compound & space group & theory & calculated band gap [eV] & experimental value \\
\hline
hexagonal Na3Bi & P63/mmc & GW (G0W0 from HSE06) & 0.6 & Na3Bi (bilayer (two triple layers), (001) oriented, P63/mmc): band gap 0.41 eV (few layers, film, 2 layers, 5 K, scanning tunnelling spectroscopy) \\